Computed values

| crystal | space group | theory | volume [A^3/atom] | experimental value |
|---|---|---|---|---|
| triclinic C₂₈H₁₂F₄N₄O₂S₂ | #2 | r2SCAN+rVV10 | 10.8 | volume 11.58 Å³/atom (298 K, diffraction) |
| tetragonal Pd₇InGe₂ | #139 | DFT (r2SCAN) | 16.2 | - |